Computed values

formula & space group & system & functional & remark & result & measured \\
\hline
HfZrAs3Se & P4mm & - & LDA & - & elastic stiffness coefficient c33 251.0 GPa; elastic stiffness coefficient c44 68.16 GPa & - \\
NiAg3 & P4/mmm & -1.5% uniaxial strain along [110] & LDA & - & lowest optical phonon frequency at Γ (imaginary shown as negative) 95.17 cm-1 & - \\
α-Ga4GeO8 & - & under biaxial strain of +2% in the (010) plane & PBEsol & - & a-axis lattice constant 12.49 Å; unit-cell edge length b 2.981 Å; lattice constant c 9.598 Å; density ρ 5.438 g/cm3; mean NN distance 1.872 Å; shortest Ga–neighbor distance in the first coordination shell 1.829 Å & Ga4GeO8 (C2/m): a = 12.169, b = 3.005, c = 9.414 Å (diffraction, on the paper's own axes) \\
half-Heusler yttrium platinum bismuthide & - & +1% [111] uniaxial strain & optB88-vdW & - & energy relative to the unstrained structure 0.834 meV per atom; axial stress under uniaxial loading (tensile positive) 1.047 GPa & - \\
Li2MnGaO4 & C2 & - & r2SCAN & - & maximum site-projected spin moment 3.720 μB & - \\
ordered W0.5Mo0.5Se0.25Te1.75 & P3m1 & - & LDA & doubtful: it includes the strain energy of another functional's geometry & E_f -0.24 eV/atom & - \\
bismuth tantalate & Cmc21 & uniaxially strained by +1.5% along [100], zero transverse strain & PBE & - & orientationally averaged effective hole mass (harmonic average) 1.396 m_0; energy relative to the unstrained structure 3.372 meV per atom; axial stress under uniaxial loading (tensile positive) 5.253 GPa & - \\
Ge4SeS7 & - & sheet, on the lattice of Sn4SeS7 & r2SCAN & - & calculated smallest direct gap 1.210 eV & - \\
Hf5Co4Ni & P4/mmm & under biaxial strain of +2% in the (001) plane & PBE & - & magnetic moment 0.35 μB/atom & - \\
Be12V & I4/mmm & - & r²SCAN+rVV10 & - & density of electronic states g(E) within roughly 0.4 eV on either side of the Fermi level 0.186 states/eV per atom; electron spin polarization in an energy window around EF -6.62 %; maximum site-projected spin moment 0.653 μB & - \\
LuScSi2O7 & C2 & +3.6% [010]/[001] shear strain & PBEsol & - & mean NN distance 1.723 Å; shortest Si–neighbor distance in the first coordination shell 1.632 Å; maximum distance from Si to its first-shell neighbors 1.643 Å & - \\
PdAuSn8 & C222 & under biaxial strain of -0.75% in the (001) plane & PET-MAD-S 1.6 (machine-learned potential) & - & energy relative to the unstrained structure 0.782 meV per atom; avg. in-plane stress (+ = tension) -0.680 GPa & - \\
MoCoAl10 & R-3 & -1.5% [1-100] uniaxial strain & MACE-MPA-0 (machine-learned potential) & - & volume per atom 14.7 Å³ per atom & - \\
ordered Ba0.5Sr0.5HfO3 & Pmm2 & biaxially strained by +3% in the (100) plane, cell otherwise fixed & PBE+rVV10L & doubtful & orientationally averaged effective hole mass (harmonic average) 1.666 m_0 & - \\
BaSrTiSnO6 & F-43m & - & HSE06+D3(BJ)-ATM & - & calculated smallest direct gap 5.016 eV & - \\
C15 LuRh2 & Fd-3m & - & LDA & - & density of electronic states g(E) within roughly 0.2 eV on either side of the Fermi level 0.583 states/eV per atom & - \\
Na2NiGe2O6 & Fdd2 & - & r2SCAN & - & maximum site-projected spin moment 1.670 μB & - \\
ordered W0.75Mo0.25S0.5Se1.5 & Pm & +1.5% [010] uniaxial strain & LDA & - & energy relative to the unstrained structure 2.614 meV per atom; axial stress under uniaxial loading (tensile positive) 2.841 GPa & - \\
ordered Hf0.25Ti0.75O2 & Cm & under biaxial strain of -0.5% in the (100) plane & MACE-MPA-0+D3(BJ) (machine-learned potential) & - & energy relative to the unstrained structure 0.476 meV per atom; avg. in-plane stress (+ = tension) -1.204 GPa & - \\
Ga2AlAs3 & Imm2 & under biaxial strain of -2% in the (001) plane & PBEsol & - & maximum distance from As to its first-shell neighbors 2.443 Å; out-of-plane strain ε⊥ for the (001) orientation 1.859 % & - \\
WC & P63mc & - & PBEsol & - & volume per atom 12.5 Å³ per atom & WC (P-6m2): volume 10.38 Å³/atom (diffraction) \\
LuRe4Al8 & I4/mmm & at 4 GPa & PBEsol & - & volume per atom 15.6 Å³ per atom & - \\
TaMoCo6 & P4/mmm & external pressure of 5 GPa & PBEsol & - & volume per atom 11.2 Å³ per atom & - \\
ordered LiTa0.5Nb0.5O3 & R-3 & +0.8% [1-100] uniaxial strain & MACE-MPA-0 (machine-learned potential) & - & volume per atom 11.1 Å³ per atom & - \\